formula & symmetry & system & lab value & functional & remark & result \\
\hline
Ti$_{3}$AlGe & No. 221 & - & - & DFT-PBE & - & electronic DOS in a window of about ±0.2 eV centered on the Fermi energy 0.962 states/eV per atom; Hill-averaged shear modulus G$_{H}$ 35.74 GPa; E$_{VRH}$ 94.72 GPa; second-order elastic constant C$_{11}$ 251.9 GPa; second-order elastic constant C$_{12}$ 9.43 GPa; second-order elastic constant C$_{44}$ 10.57 GPa \\
WTiN & No. 160 & on the lattice of WMoN & - & DFT (LDA) & - & electronic DOS in a window of about ±0.2 eV centered on the Fermi energy 0.715 states/eV per atom; ⟨v$_{F}$⟩ 3.326 10⁵ m/s \\
LaZn$_{3}$ & No. 221 & - & - & DFT (r2SCAN) & - & electronic DOS in a window of about ±0.2 eV centered on the Fermi energy 0.930 states/eV per atom; ħω_p (directional average) 4.594 eV; ⟨ρλ⟩ (orientational average) 11.44 10⁻¹⁶ Ω m² \\
hcp Li & - & - & Li (Im-3m): plasma energy = 6.4 eV (by fitting optical data), plasma energy = 6.4 eV (Drude fit to optical data) & DFT-PBE & - & electronic DOS in a window of about ±0.2 eV centered on the Fermi energy 0.488 states/eV per atom; ⟨v$_{F}$⟩ 7.645 10⁵ m/s; ħω_p (directional average) 6.559 eV; in-plane Drude plasma frequency 6.470 eV; free-carrier plasma energy in the c direction 6.735 eV; ⟨ρλ⟩ (orientational average) 9.566 10⁻¹⁶ Ω m² \\
hcp Y & - & +1% biaxial strain in the (0001) plane & - & DFT-PBE & - & electronic DOS in a window of about ±0.2 eV centered on the Fermi energy 1.909 states/eV per atom; ⟨v$_{F}$⟩ 2.684 10⁵ m/s \\
cubic TiH$_{2}$ & - & at 1.5 GPa & - & DFT (r2SCAN) & - & electronic DOS in a window of about ±0.2 eV centered on the Fermi energy 0.549 states/eV per atom; ⟨v$_{F}$⟩ 1.981 10⁵ m/s \\
rock-salt TiC & - & +2.4% biaxial strain in the (001) plane & - & DFT (r2SCAN) & - & electronic DOS in a window of about ±0.2 eV centered on the Fermi energy 0.132 states/eV per atom; ħω_p (directional average) 3.701 eV; in-plane Drude plasma frequency 3.710 eV; free-carrier plasma energy in the c direction 3.682 eV; ⟨ρλ⟩ (orientational average) 24.72 10⁻¹⁶ Ω m²; ρλ figure of merit for basal-plane transport 24.92 10⁻¹⁶ Ω m² \\
tetragonal Pt$_{2}$Si & - & - & - & DFT-PBEsol & - & electronic DOS in a window of about ±0.2 eV centered on the Fermi energy 0.249 states/eV per atom; ⟨v$_{F}$⟩ 10.55 10⁵ m/s; ħω_p (directional average) 7.264 eV; in-plane Drude plasma frequency 6.076 eV; free-carrier plasma energy in the c direction 9.190 eV; ⟨ρλ⟩ (orientational average) 10.72 10⁻¹⁶ Ω m² \\
RbO$_{2}$ & No. 139 & - & - & DFT (r2SCAN) & - & electronic DOS in a window of about ±0.2 eV centered on the Fermi energy 1.859 states/eV per atom; ⟨v$_{F}$⟩ 1.061 10⁵ m/s; ħω_p (directional average) 2.088 eV; in-plane Drude plasma frequency 1.527 eV; free-carrier plasma energy in the c direction 2.902 eV; ⟨ρλ⟩ (orientational average) 13.51 10⁻¹⁶ Ω m² \\
Ru$_{3}$Al & No. 71 & - & - & DFT-PBEsol & - & electronic DOS in a window of about ±0.2 eV centered on the Fermi energy 0.908 states/eV per atom; ⟨v$_{F}$⟩ 3.244 10⁵ m/s; Hill-averaged shear modulus G$_{H}$ 128.2 GPa; E$_{VRH}$ 332.4 GPa; ħω_p (directional average) 5.177 eV; ⟨ρλ⟩ (orientational average) 7.597 10⁻¹⁶ Ω m² \\
HfVNbN$_{3}$ & No. 107 & - & - & DFT-PBE & - & electronic DOS in a window of about ±0.2 eV centered on the Fermi energy 0.543 states/eV per atom \\
AgHgS & No. 63 & - & - & DFT-PBEsol & - & electronic DOS in a window of about ±0.2 eV centered on the Fermi energy 0.382 states/eV per atom \\
L12 ScPt$_{3}$ & - & +4.5% uniaxial strain along [001] & - & DFT (r2SCAN) & - & electronic DOS in a window of about ±0.2 eV centered on the Fermi energy 0.674 states/eV per atom; ⟨v$_{F}$⟩ 3.926 10⁵ m/s; strain energy per atom 19.74 meV/atom; tension-positive uniaxial stress 9.080 GPa \\
AuCu3-type ScIn3 & Pm-3m & - & - & vdW-DF-C09 & - & electronic DOS in a window of about ±0.2 eV centered on the Fermi energy 0.484 states/eV per atom; ⟨v$_{F}$⟩ 6.063 10⁵ m/s \\
tetragonal Cu$_{3}$AsS$_{4}$ & - & on the lattice of Cu3SbS4 & - & optB88-vdW & - & electronic DOS in a window of about ±0.2 eV centered on the Fermi energy 0.274 states/eV per atom \\
B2 RuAl & - & - & - & DFT (r2SCAN) & - & electronic DOS in a window of about ±0.2 eV centered on the Fermi energy 0.758 states/eV per atom; ⟨v$_{F}$⟩ 5.805 10⁵ m/s; ħω_p (directional average) 8.036 eV; ⟨ρλ⟩ (orientational average) 5.542 10⁻¹⁶ Ω m² \\
NaTl-type LiZn & Fd-3m & - & - & DFT-PBE & - & electronic DOS in a window of about ±0.2 eV centered on the Fermi energy 0.316 states/eV per atom; ⟨v$_{F}$⟩ 9.939 10⁵ m/s \\
Ti$_{2}$HfC$_{2}$N & No. 107 & on the lattice of Ti2VC2N & - & PW91 & - & electronic DOS in a window of about ±0.2 eV centered on the Fermi energy 0.242 states/eV per atom \\
rock-salt TiN & - & at 4.5 GPa & TiN (Fm-3m) at ambient pressure: plasma energy = 7 eV & DFT (r2SCAN) & - & electronic DOS in a window of about ±0.2 eV centered on the Fermi energy 0.401 states/eV per atom; ⟨v$_{F}$⟩ 7.388 10⁵ m/s; ħω_p (directional average) 7.965 eV; ⟨ρλ⟩ (orientational average) 5.948 10⁻¹⁶ Ω m² \\
ZrNb$_{2}$C$_{3}$ & No. 164 & - & - & DFT-PBEsol & - & electronic DOS in a window of about ±0.2 eV centered on the Fermi energy 0.314 states/eV per atom; ħω_p (directional average) 5.512 eV; in-plane Drude plasma frequency 5.575 eV; free-carrier plasma energy in the c direction 5.385 eV; ⟨ρλ⟩ (orientational average) 11.12 10⁻¹⁶ Ω m²; ρλ figure of merit for basal-plane transport 10.95 10⁻¹⁶ Ω m² \\
HfWSi & No. 156 & - & - & revPBE & - & electronic DOS in a window of about ±0.2 eV centered on the Fermi energy 0.469 states/eV per atom; ⟨v$_{F}$⟩ 3.507 10⁵ m/s \\
D022 VAl3 & I4/mmm & +3% biaxial strain in the (001) plane & - & DFT-PBE & doubtful & electronic DOS in a window of about ±0.2 eV centered on the Fermi energy 0.228 states/eV per atom \\
bcc Rb & - & - & - & DFT-PBE & - & electronic DOS in a window of about ±0.2 eV centered on the Fermi energy 0.904 states/eV per atom; ⟨v$_{F}$⟩ 7.340 10⁵ m/s \\
WTaCSi & No. 25 & - & - & DFT (r2SCAN) & - & electronic DOS in a window of about ±0.2 eV centered on the Fermi energy 0.392 states/eV per atom; ⟨v$_{F}$⟩ 4.187 10⁵ m/s; ħω_p (directional average) 4.231 eV; ⟨ρλ⟩ (orientational average) 15.15 10⁻¹⁶ Ω m² \\